Computed values

wurtzite aluminium nitride in P63mc by DFT-PBEsol => atomic volume 10.5 Å^3/atom; vs expt.: volume 10.43 Å³/atom (diffraction)
orthorhombic Si2N2O (disilicon dinitride oxide) in Cmc21, gallium on the silicon site (Ga_Si), substituted fraction x = 1/12 by LAK => total spin magnetic moment of the cell 0.951 Bohr magnetons, maximum site-projected spin moment 0.128 Bohr magnetons
hexagonal zinc telluride in P63mc by MACE-MPA-0+D3(BJ) (machine-learned potential) => atomic volume 28.7 Å^3/atom; vs expt.: volume 27.59 Å³/atom (diffraction)
Hf3S4Se2, neutral selenium antisite on the sulfur site (Se_S) (site 2 of 4) in a sheet, 27-atom host supercell by DFT-PBEsol (remark: doubtful) => conduction band minimum below the vacuum level 5.00 eV
rhombohedral aluminum gallium oxide (AlGa3O6) in R3 by DFT-PBE => crystal density 5.328 g/cm3, average nearest-neighbor distance 1.911 Å, a-axis length 5.035 Å, c-axis lattice parameter 14.14 Å, avg. distance from Al to its 6 NNs 1.947 Å, avg. distance from Ga to its 6 NNs 2.035 Å
monoclinic YSc2In3AlGaN8 in Cm by DFT-PBE => effective mass of electrons 0.17 m0
orthorhombic lithium tantalum niobium oxide (Li2TaNbO6) in Amm2, (010) surface plane, film thickness 6.6 Å by DFT-PBE => ionisation energy 7.90 eV
alpha-plumbic oxide by DFT-r2SCAN => calculated gap between the highest occupied and lowest unoccupied levels 0.040 eV
GeSiCSn in P3m1, neutral Sn interstitial, 36-atom cell, from the pure elements by PBE+D3(BJ) (remark: doubtful: it includes the strain energy of another functional's geometry) => formation energy 4.44 eV
chalcopyrite copper indium selenide in I-42d, (110) surface plane, film thickness 6.2 Å by PBE+D3(BJ) => ionisation energy 5.11 eV; vs expt.: CuInSe2 (I-42d): ionisation energy 5.65 eV (single crystal, (011) face, photoelectron spectroscopy)
monoclinic KSbSe2 in P2/c, tellurium on the selenium site (Te_Se) (site 2 of 2), substituted fraction x = 1/16 by MACE-MPA-0 (machine-learned potential) => substitution energy E_sub 0.40 eV
orthorhombic hafnium tin oxide (Hf3SnO8) in Immm, aluminum on the hafnium site (Al_Hf) (site 1 of 2), substituted fraction x = 1/6 by DFT-PBEsol (remark: doubtful: the moment doesn't fit the electron count, so bands are partly filled on this k-mesh) => total spin magnetic moment of the cell 0.646 Bohr magnetons, maximum site-projected spin moment 0.092 Bohr magnetons
orthorhombic intermetallic PtAgCuZn in Pmm2, (110) surface plane, film thickness 8.9 Å by optB88-vdW (remark: doubtful: the k-mesh, or the interpolation on it, may be too coarse) => E_vac − E_F 5.13 eV
monoclinic LaP5 (lanthanum pentaphosphide) in P21/m, neutral phosphorus vacancy defect (Vac_P) (5-fold site), 36-atom supercell, La-rich conditions by DFT-PBEsol => formation energy 0.30 eV
TaCo2Al in P4/mmm, (110) surface, 7.9 Å film by DFT-PBEsol => average nearest-neighbor distance 2.487 Å, vertical distance between the film's topmost and bottommost nuclei 6.181 Å, shortest interatomic distance 2.438 Å
trigonal TaNbCN in P3m1, oxygen on the nitrogen site (O_N), biaxial ε_∥ = -0.5% on (0001), 11.1% O by DFT-PBE => D(E) averaged from about 0.4 eV below to about 0.4 eV above E_F 0.382 states/eV per atom
Hf2TaS2Se4 in Cm by PBE+D3(BJ) => a-axis length 18.58 Å, b lattice parameter 3.569 Å, c-axis lattice parameter 6.022 Å, crystal density 7.634 g/cm3, average nearest-neighbor distance 2.567 Å, β (conventional cell) 90.44 degrees
rhombohedral YAlO3 (yttrium monoaluminate) in R-3c, (11-20) surface plane, film thickness 10.6 Å by DFT-PBEsol (remark: doubtful: it includes the strain energy of another functional's geometry) => surface energy per unit area 1.46 J m⁻²
trigonal tin germanide (SnGe3) in P3m1, neutral germanium vacancy defect (Vac_Ge) (next to 4 Ge), 36-atom supercell, Ge-rich conditions by PET-OMat-S (machine-learned potential) => formation energy 1.39 eV
tetragonal titanium vanadium oxide (TiVO4) in P-421m, (100) surface plane, film thickness 9.1 Å by DFT-r2SCAN (remark: doubtful: it includes the strain energy of another functional's geometry) => surface energy per unit area 0.73 J m⁻²
trigonal lead zirconium bromide (PbZrBr6) in P312, nanosheet, 1 monolayer by rev-vdW-DF2 => ionisation energy 7.10 eV
orthorhombic Sn2SiGeO8 in Immm by DFT-r2SCAN => atomic volume 10.3 Å^3/atom
orthorhombic scandium gallium nitride (ScGaN2) in Pmn21, (100) surface plane, film thickness 10.0 Å by DFT-PBEsol => surface energy per unit area 1.42 J m⁻²
TaNb3P4 in Pm by DFT-PBE => D(E) averaged from about 0.4 eV below to about 0.4 eV above E_F 0.624 states/eV per atom
monoclinic Cs2LiGaHF5 in Cm by DFT-PBEsol => effective mass of electrons 1.18 m0
cubic calcium chromium sulfide (CaCr2S4) in Fd-3m by DFT-PBE => maximum site-projected spin moment 2.965 Bohr magnetons
trigonal titanium zirconium nitride (TiZr2N3) in P-3m1, (10-10) surface plane, film thickness 5.5 Å by MACE-MPA-0 (machine-learned potential) => surface energy per unit area 2.45 J m⁻²
orthorhombic PdAsBr in P212121 by LAK (remark: doubtful: it includes the strain energy of another functional's geometry) => enthalpy of formation -0.26 eV per atom
monoclinic BiSbSe2Te in Cm, sulfur on the selenium site (S_Se) (site 1 of 4), substituted fraction x = 1/12 by r²SCAN+D3(BJ) => substitution energy E_sub 0.01 eV
orthorhombic intermetallic BaPb in Cmcm by PET-MAD-S 1.6 (machine-learned potential) => atomic volume 42.1 Å^3/atom
AgAlSSe in Cc, (010) surface, 4.2 Å film by DFT-PBE => conduction band minimum below the vacuum level 3.49 eV
Ba2MgB6O12 in R-3, Na substituting for Ba, 1 in 4 by WC (remark: doubtful: it includes the strain energy of another functional's geometry) => substitution energy E_sub 5.82 eV